| formula | symmetry | system | method | calculated energy gap [eV] | experiment |
|---|---|---|---|---|---|
| Ge4SSeTe2 | Pm | - | GW (G0W0@PBE) | 0.49 | - |
| full-Heusler Co2ZrGa | Fm-3m | - | r2SCAN | 0.00 | - |
| Sc2PtPdBi2 | R3m | - | SCAN | 0.00 | - |
| MgCd2ZnO4 | Cm | at 20 GPa | PBEsol | 0.52 | - |
| ordered GaSe0.25S0.75 | P3m1 | -0.8% biaxial strain in the (0001) plane | LDA | 1.30 | - |
| WMoS4 | - | sheet | PBE+SOC | 0.00 | - |
| InAlN2 | P-6m2 | - | HSE06@PBE | 1.64 | Al0.5In0.5N (alloy, wurtzite, P63mc): optical gap 2.56 eV (film, sputtered on sapphire, degenerate n-type 10^20-10^21 cm-3, Burstein-Moss shifted) |
| MoSSe | P-6m2 | +4.5% shear strain between [11-20] and [1-100] | GW (G0W0@PBE) | 1.11 | MoSSe (P3m1): optical gap 1.68 eV (film, 1 layer, photoluminescence) |
| ordered Si1.5Ge1.5N4 | Cc | +3.6% shear strain between [001] and [010] | PBE | 3.57 | - |
| In6GaSbAs6 | R3m | - | PBEsol | 0.00 | - |
| SrCuO2 | Cmcm | -1.5% biaxial strain in the (001) plane, other dimensions held | PBE | 0.00 | unstrained SrCuO2 (Cmcm): band gap 1.42 eV (single crystal, 300 K, polarized absorption) |
| CoAl | R-3m | +2% biaxial strain in the (0001) plane, other dimensions held | PBEsol | 0.00 | unstrained CoAl (Pm-3m): band gap 0 eV (metallic, no gap) |